DFT results

crystal, symmetry, case, measured, theory, result
IrCo5Ni4, P3m1, at 5 GPa, -, GGA-PBEsol, magnetization M 1.09 μB per atom
CdCu2GeS4, Ama2, -, CdCu2GeS4 (Pmn21): volume 19.85 Å³/atom (diffraction), MACE-MPA-0 (machine-learned potential), volume per atom 20.7 Å3/atom
Co2Ag3Ir3, Amm2, on the lattice of Co2Ag3Cu3, -, PBEsol+DMFT, maximum long-time d-shell magnetic moment in the paramagnetic phase 0.645 μ_B; maximum short-time (τ = 0) d-shell moment 1.595 μ_B; m*/m_band 1.508
Mg6HgTe7, I-4m2, -, -, MACE-MPA-0 (machine-learned potential), elastic stiffness c44 16.80 GPa; Poisson's ratio (Voigt–Reuss–Hill average) 0.340; polycrystalline P-wave velocity 3.457 km/s; S-wave velocity of the polycrystalline material 1.704 km/s; θD from elastic constants 174.4 K
Mg2InN, R-3m, -, -, PET-OMat-S (machine-learned potential), heat of formation -0.50 eV/atom
Be2Zn3SSe4, R3m, -, -, r²SCAN, average electron effective mass 0.18 mₑ
Bi2SnHf6, P-62m, "P-62m ordering, 50% unlike pairs", -, r²SCAN, volume per atom 22.8 Å3/atom
ordered Hg0.5Mg0.5Se0.25Te0.75, P3m1, -, -, GGA-PBEsol, volume per atom 32.6 Å3/atom